formula  space group  system  experimental value  functional  remark  result
2H-moly disulfide  P6₃/mmc, #194  I_{S}, with 6.25% iodine  -  PBE+D3(BJ)  -  lattice constant a 3.164 angstrom; c 12.35 angstrom; doped-site bond distance d_avg, averaged over the 3 nearest neighbours 2.787 angstrom; per-atom volume change ΔV/V_0 3.361 %
BP  -  (110) film, about 10 Å thick  -  GGA-PBEsol  -  ionization energy 5.59 eV
TiSnSe4  -  sheet  -  GGA-PBEsol  -  density of states within about 0.4 eV of the Fermi energy 0.293 states/eV per atom
SnSi₃CGe₃  Cm, #8  -  -  SevenNet-0 (machine-learned potential)  -  G_H 25.53 GPa; Young's modulus (Voigt–Reuss–Hill average) 68.27 GPa; Poisson's ratio (Voigt–Reuss–Hill average) 0.337; estimated Vickers hardness (empirical correlation) 3.855 GPa; longitudinal acoustic velocity (polycrystalline average) 4.837 km s⁻¹; aggregate shear-wave velocity V_S 2.398 km s⁻¹
lithium metagallate (LiGaO₂)  P4/mmm, #123  (110) surface plane, 8.5 Å thick film  -  GGA-PBE  -  ionization energy 5.70 eV
Ge₂SiC  P3m1, #156  Mn_{Si} (next to 4 C), substituted fraction x = 1/8  -  GGA-PBEsol  -  density of states within about 0.4 eV of the Fermi energy 0.170 states/eV per atom; spin polarization around the Fermi energy 15.50 %; net μ_spin per cell 4.465 Bohr magnetons; maximum atom-resolved spin moment 3.286 Bohr magnetons
ordered Sb₂S₀.₅SeTe₁.₅  Cm, #8  free-standing 2D crystal, 2 layers thick  -  HSEsol  -  calculated lowest direct bandgap 0.448 eV
SrCaPCl  P4/mmm, #123  (110) surface plane, 12.1 Å thick film  -  GGA-PBEsol  -  ionization energy 3.39 eV
CaH12O6I2  P321  S substituting for I, 1 in 4  -  PBE0@PBE  doubtful  calculated widest DOS gap near the Fermi level E_F 2.336 eV
NiFe  R-3m, #166  -  NiFe (P4/mmm): volume = 11.49 Å³/atom (diffraction)  PET-OMat-S (machine-learned potential)  -  volume 11.2 Å³/atom
ordered AlAs₀.₇₅P₀.₂₅  P-43m, #215  -  -  GGA-PBE  doubtful: it includes the strain energy of another functional's geometry  alloy formation enthalpy from the F-43m parent compounds AlP and AlAs 5.992 meV per atom
CuAl  -  thin (110)-oriented layer, ~10 Å thick  -  GGA-PBEsol  -  work function φ 4.39 eV